Ga<sub>2</sub>SeS (P6<sub>3</sub>mc) (biaxially strained by +1.5% in the (0001) plane) was studied in MACE-MPA-0+D3(BJ) (machine-learned potential), where its E<sub>strain</sub> equals 4.040 meV per atom and its half-trace of the in-plane stress tensor (compression negative) equals 1.737 GPa.

Within PET-OMAD-S (machine-learned potential), GeSi<sub>3</sub> (P2/m) ([100] axis strained uniaxially by +0.5%) is found to have a cell volume per atom of 20.7 Å^3/atom.

Within GGA-PBEsol, ZrTe (Fm-3m) is found to have a heat of formation of -0.57 eV per atom.

Zn<sub>2</sub>MgO<sub>3</sub> (Imm2) (biaxially strained by +3% in the (001) plane) was studied in GGA-PBE, where its longest Mg bond length in the first coordination shell equals 1.998 Å and its out-of-plane strain normal to (001) equals -4.671 %.

Within AM05, Zn<sub>2</sub>HgCdS<sub>4</sub> (Cm) (biaxially strained by -3% in the (100) plane) is found to have a CBM effective mass of 0.12 m_0.

Within SCAN, Ga3AlB2N6 (P3m1) is found to have a density of electronic states g(E) within roughly 0.4 eV on either side of the Fermi level of 0.057 states/eV per atom.

V<sub>2</sub>CuK<sub>2</sub>O<sub>7</sub> (P-42<sub>1</sub>m) was studied in r²SCAN, where its magnetization M equals 0.08 μB/atom.

Ta2NbPO2 (Pm) was studied in GGA-PBEsol, where its density of electronic states g(E) within roughly 0.2 eV on either side of the Fermi level equals 0.387 states/eV per atom.

Ti4MoN5 (C2/m) (-1% biaxial strain in the (001) plane) was studied in GFN1-xTB (tight binding), where its E<sub>strain</sub> equals 1.983 meV per atom and its half-trace of the in-plane stress tensor (compression negative) equals -3.359 GPa.

Sn<sub>2</sub>NiFe<sub>9</sub> (Cmmm) was studied in GGA-PBEsol, where its cell volume per atom equals 12.5 Å^3/atom.

Cd8SSeTe6 (Pmm2) was studied in HSE06@PBE, where its calculated E<sub>gap</sub> equals 1.14 eV.

Within r²SCAN, GeSb<sub>2</sub>Se<sub>2</sub>Te<sub>2</sub> (Imm2) is found to have a heat of formation of -0.07 eV per atom.

CoV2 (Fm-3m) was studied in GGA-PBEsol (remark: without LO-TO splitting), where its maximum zone-center phonon frequency (no LO-TO splitting) equals 250 cm⁻¹.

TiO<sub>2</sub>-II (Pbcn) was studied in PET-OMat-S (machine-learned potential), where its cell volume per atom equals 10.5 Å^3/atom. Measurements on TiO2 (P42/mnm) find a volume of 10.40 Å³/atom (diffraction).

LaCeH<sub>4</sub> (R-3m) was studied in r²SCAN, where its density of electronic states g(E) within roughly 0.2 eV on either side of the Fermi level equals 0.428 states/eV per atom, its spin polarization near E<sub>F</sub> equals 30.99 % and its maximum atom-resolved spin moment equals 0.925 Bohr magnetons.

Within GGA-PBE, L10 ZnPd ([100] axis strained uniaxially by -2%) is found to have a density of electronic states g(E) within roughly 0.2 eV on either side of the Fermi level of 0.219 states/eV per atom, a mean Fermi velocity ⟨v<sub>F</sub>⟩ of 10.79 10⁵ m/s, an E<sub>strain</sub> of 2.839 meV per atom and a uniaxial stress (tension positive) of -2.980 GPa.